[r²SCAN+rVV10] ZrSeTe [C2/m], uniaxial strain ∥ [100]: +0.8%: average volume per atom = 28.7 A^3/atom
[Tersoff (force field)] zinc monoxide, uniaxial strain ∥ [11-20]: +2%: average volume per atom = 11.8 A^3/atom; vs experimental value: unstrained ZnO (P63mc): volume 11.90 Å³/atom (298 K, diffraction)
[vdW-DF3-opt1] MgAg2TiS4 [I-42m]: average volume per atom = 22.2 A^3/atom
[DFT-r2SCAN] Cu3Se2 [R32]: average volume per atom = 16.8 A^3/atom; vs experimental value: Cu3Se2 (P-421m): volume 17.56 Å³/atom (diffraction)
[r²SCAN+D3(BJ)] TaMoS2Se2 [P-6m2]: average volume per atom = 19.9 A^3/atom
[PET-OMat-S (machine-learned potential)] Al2B5N6P [R3m], ε_biax = +3% in the (0001) plane: average volume per atom = 8.5 A^3/atom
[DFT-PBEsol] anatase-type TaNO: average volume per atom = 13.0 A^3/atom; vs experimental value: TaNO (P21/c): volume 10.76 Å³/atom (diffraction)
[MACE-MPA-0 (machine-learned potential)] Ru3W5 [Pm]: average volume per atom = 15.3 A^3/atom
[r²SCAN+rVV10] Pb2Bi2STe4 [R3m]: average volume per atom = 33.6 A^3/atom
[r²SCAN+rVV10] Ca3MgPBiI2 [Pm]: average volume per atom = 31.5 A^3/atom
[DFT (LDA)] full-Heusler SnCo2Sc: average volume per atom = 13.9 A^3/atom; vs experimental value: volume 14.81 Å³/atom (diffraction)
[DFT-PBEsol] BeMg3As2O [P4/mmm]: average volume per atom = 18.5 A^3/atom
[DFT-HSE06] LaMg2 [Fd-3m]: average volume per atom = 28.5 A^3/atom; vs experimental value: volume 28.27 Å³/atom (diffraction)
[r²SCAN+rVV10] NiRu5 [P-6m2], under 5 GPa: average volume per atom = 12.8 A^3/atom
[DFT-r2SCAN] Hf6PtAl2 [P-62m], at 8 GPa: average volume per atom = 19.0 A^3/atom
[revTPSS] Zr2N2Te [P63/mmc], at 15 GPa: average volume per atom = 15.2 A^3/atom
[HSE12s] Al8Mg [I4/mmm]: average volume per atom = 16.9 A^3/atom
[rVV10] TiSn4S4Se6 [P3m1]: average volume per atom = 24.9 A^3/atom
[PET-MAD-S 1.6 (machine-learned potential)] CaRb2Cl2I2 [I4/mmm], ε_biax = +1% in the (001) plane: average volume per atom = 39.1 A^3/atom
[DFT-HSE06] Si7C [P-4m2], ε_biax = -1.6% in the (110) plane: average volume per atom = 16.9 A^3/atom
[DFT-r2SCAN] magnesium monoxide [P42/mnm], uniaxial strain ∥ [110]: -0.5%: average volume per atom = 12.3 A^3/atom; vs experimental value: unstrained MgO (Fm-3m): volume 9.34 Å³/atom (296 K, diffraction)
[DFT-HSE06] BeMgSi2As4 [I-42m]: average volume per atom = 20.9 A^3/atom
[DFT-r2SCAN] RhNaBr6 [R-3]: average volume per atom = 27.6 A^3/atom
[optB88-vdW] In2Au [Fm-3m]: average volume per atom = 25.3 A^3/atom; vs experimental value: volume 22.91 Å³/atom (diffraction)
[PBEsol+D3(BJ)] BaSrNI [P-6m2]: average volume per atom = 27.3 A^3/atom
[DFT-r2SCAN] ZnMgO2 [P4/nmm], ε_biax = -2% in the (001) plane: average volume per atom = 9.3 A^3/atom
[DFT-r2SCAN] α-PbO2 [Pbcn], +0.5% uniaxial strain along [100]: average volume per atom = 13.7 A^3/atom; vs experimental value: unstrained PbO2 (Pbcn): volume 13.49 Å³/atom (diffraction)
[DFT-HSE06] SnCdLi2Br6 [R3], ε_biax = -0.75% in the (10-10) plane: average volume per atom = 27.7 A^3/atom
[DFT-HSE06] ZnCd3Se3Te [Pm], ε_biax = -1.6% in the (010) plane: average volume per atom = 28.5 A^3/atom
[PET-MAD-S 1.6 (machine-learned potential)] CdSrRb2As2 [P-4m2]: average volume per atom = 33.8 A^3/atom
[MEAM (force field)] 4H-carborundum, ε_biax = -0.5% in the (11-20) plane: average volume per atom = 10.3 A^3/atom; vs experimental value: unstrained SiC (27-layer polytype, R3m): volume 10.34 Å³/atom (diffraction)
[DFT-PBEsol] Mg8SeSTe6 [Pm], uniaxial strain ∥ [010]: +1%: average volume per atom = 30.9 A^3/atom